DFT results

| Formula | Symmetry | Case | observed | Method | net spin moment [μB per atom] |
|---|---|---|---|---|---|
| orthorhombic VFe | No. 65 | - | VFe (Pm-3m): net moment = 0.41 μB/atom (roughly) | DFT-PBE | 0.00 |
| HfFe6Ge6-type LuMn₆Sn₆ | - | biaxially strained by +2% in the (0001) plane | - | DFT-r2SCAN | 1.45 |